Formula, Symmetry, System, Method, Result, observed
anatase HfO2, I41/amd, -, GW (G0W0 from PBEsol), calculated smallest direct gap 6.660 eV, "HfO2 (monoclinic, P21/c): smallest direct gap 5.61 eV (powder, 300 K, diffuse reflectance)"
ZrHf4N5, "I4/mmm, No. 139", (001) plane strained biaxially by -1%, LAK, density of states within about 0.2 eV of the Fermi level 0.286 states/eV per atom, -